First-principles data

3C-SiC (F-43m) by optB88-vdW => atomic volume 10.5 A^3/atom; vs measured: volume 10.35 Å³/atom (diffraction)
CsSbS₂ (P2₁/c) by r2SCAN+D4 => atomic volume 32.8 A^3/atom; vs measured: volume 32.64 Å³/atom (diffraction)
Na2MnGe2Se6 (I4/mcm) by r2SCAN+D4 => atomic volume 26.1 A^3/atom; vs measured: volume 26.19 Å³/atom (153 K, diffraction)
elpasolite BiNaCs₂Cl₆ by vdW-DF3-opt2 => atomic volume 31.3 A^3/atom; vs measured: volume 31.87 Å³/atom (298 K, diffraction)
Li2SiO3 (Cmc21) by r2SCAN+rVV10 => atomic volume 9.6 A^3/atom; vs measured: volume 9.84 Å³/atom (diffraction)
chalcopyrite ZnGeP2 (I-42d) by rev-vdW-DF2 => atomic volume 20.2 A^3/atom; vs measured: volume 20.05 Å³/atom (diffraction)
In₃Pd₂ (P3̄m1) by revTPSS => atomic volume 19.5 A^3/atom
NdIr2 (Fd-3m) by revPBE => atomic volume 19.2 A^3/atom; vs measured: volume 18.33 Å³/atom (diffraction)
LaOBr (P4/nmm) by HSE06+D3 => atomic volume 20.4 A^3/atom; vs measured: volume 21.07 Å³/atom (diffraction)
VKO₃ (Pbcm) by BLYP => atomic volume 17.6 A^3/atom; vs measured: volume 15.87 Å³/atom (diffraction)
antifluorite Mg₂Ge by vdW-DF2 => atomic volume 22.8 A^3/atom
InYBa₂Se₅ (Cmc2₁) by PBE => atomic volume 30.8 A^3/atom; vs measured: volume 29.37 Å³/atom (153 K, diffraction)
orthorhombic Ag2SO4 (Fddd) by optB86b-vdW => atomic volume 13.8 A^3/atom; vs measured: volume 13.40 Å³/atom (diffraction)
L12 YPt3 (Pm-3m) by optB86b-vdW => atomic volume 17.2 A^3/atom; vs measured: volume 16.93 Å³/atom (diffraction)
A15 Nb3Ge (Pm-3n) by PBE0 => atomic volume 16.8 A^3/atom; vs measured: volume 17.25 Å³/atom (diffraction)
CdNa₂Ge₂S₆ (Cc) by BEEF-vdW => atomic volume 25.4 A^3/atom; vs measured: volume 23.93 Å³/atom (293 K, diffraction)
PrPt2 (Fd-3m) by optB88-vdW => atomic volume 20.1 A^3/atom; vs measured: volume 19.09 Å³/atom (diffraction)
NaInTe₂O₆ (Pbca) by rVV10 => atomic volume 15.5 A^3/atom; vs measured: volume 14.96 Å³/atom (298 K, diffraction)
GdNO₅H₂ (P2₁) by BLYP => atomic volume 11.1 A^3/atom; vs measured: volume 10.11 Å³/atom (296 K, diffraction)
α-Cr₂O₃ by RPBE => atomic volume 10.0 A^3/atom; vs measured: volume 9.65 Å³/atom (diffraction)
Ti₅Si₃ (P6₃/mcm) by PET-MAD (a learned potential that was trained on r2SCAN), at its own relaxed structure and not DFT's => atomic volume 15.4 A^3/atom; vs measured: volume 15.57 Å³/atom (diffraction)
EuK₂SiSe₅ (P2₁/c) by PBEsol => atomic volume 27.4 A^3/atom; vs measured: volume 28.44 Å³/atom (171 K, diffraction)
AlB2-type VB2 (P6/mmm) by r2SCAN0 => atomic volume 7.5 A^3/atom; vs measured: volume 7.82 Å³/atom (diffraction)
Cu₂CsI₃ (Cmcm) by BLYP (remark: it relaxed far from the starting structure) => atomic volume 43.3 A^3/atom; vs measured: volume 34.94 Å³/atom (diffraction)